At the DFT-PBE level, trigonal K3NaCr2O8 (+1% uniaxial deformation along [0001]) shows a calculated minimum direct band gap of 2.970 eV.
Measurements on Ta2O5 (Amm2) find a band gap of 4.0 eV (powder, diffuse reflectance). At the GW (G₀W₀@PBE) level, tantalum pentoxide (Ta2O5) (space group Cmmm) (Cmmm starting structure) shows a calculated minimum direct band gap of 4.056 eV.
According to PBEsol0, GeSi3C3Sn (space group C2) has a calculated minimum direct band gap of 1.729 eV.
At the DFT-HSE06 level, Li3Te4SbO12 (space group P1) shows a calculated minimum direct band gap of 3.797 eV.
According to DFT-PBEsol, an isolated sheet of ordered Sb2Se1.5Te1.5 (under an in-plane biaxial strain of +3%) (remark: doubtful: the gap is so narrow that the bands may be crossed or inverted) has a calculated minimum direct band gap of 0.522 eV.
As measured, unstrained ZnO (adamantine, P63mc) has a band gap of 3.3 eV (300 K). According to DFT-PBE, zinc oxide (ZnO) (+3.6% [1-100]/[0001] shear strain) has a calculated minimum direct band gap of 0.696 eV.
At the DFT-PBEsol level, SnCrO5 (space group Pm) shows a calculated minimum direct band gap of 1.117 eV.
According to DFT-PBEsol, MgCdSn2O6 (space group R3) has a calculated minimum direct band gap of 1.810 eV.